Computed values

## vanadium manganese silicide V2Mn3Si2 [Immm, no. 71], spin-unpolarized
DFT (r2SCAN) results
cell volume per atom: 12 Å^3/atom

## K2O (dipotassium oxide) [P-62m, no. 189]
DFT (r2SCAN) results
cell volume per atom: 19 Å^3/atom
observed: K2O (Fm-3m): volume 22.22 Å³/atom (diffraction)